{"compound": "L12-ordered NiPd3", "method": "rev-vdW-DF2", "calculated band gap [eV]": 0.0}
{"compound": "La2Ir2I", "space_group": "P6_3/mmc, #194", "method": "PET-OMat-S (machine-learned potential)", "formation energy [eV per atom]": -1.0}
{"compound": "ordered PdNi3Ge0.5Si3.5", "space_group": "Pm, #6", "system": "[010] axis strained uniaxially by -1.5%", "method": "PBEsol", "longest distance from Ni to its first shell of neighbours [Å]": 2.855, "mean transverse strain [%]": 0.648}
{"compound": "ordered Ge0.25Si0.75", "space_group": "R3m, #160", "system": "(0001) plane strained biaxially by +1%", "method": "GW (G0W0 from PBE)", "calculated smallest direct gap [eV]": 1.475}
{"compound": "Ga6PAs5", "space_group": "P3m1, #156", "method": "MACE-MPA-0+D3(BJ) (machine-learned potential)", "formation energy [eV per atom]": -0.3}
{"compound": "α-CsPbI3", "space_group": "Pm-3m, #221", "method": "GW (G0W0 from PBE)", "calculated band gap [eV]": 2.2}
{"compound": "BiSbS3", "system": "sheet, +0.8% biaxial strain in its plane", "method": "PBE", "electron affinity [eV]": 5.1}
{"compound": "thortveitite (Sc2Si2O7)", "space_group": "C2/m, #12", "system": "(001) plane strained biaxially by +2%", "method": "PBE", "lattice constant a [Å]": 6.684, "lattice constant b [Å]": 8.750, "lattice constant c [Å]": 4.655, "density [g/cm³]": 3.239, "mean distance to the nearest neighbour [Å]": 1.730, "shortest distance from Si to its first shell of neighbours [Å]": 1.632, "measured": "Sc2Si2O7 (C2/m): a = 6.503, b = 8.498, c = 4.682 Å (structure refinement, on the paper's own axes); unstrained Sc2Si2O7 (C2/m): density = 3.39 g/cm³"}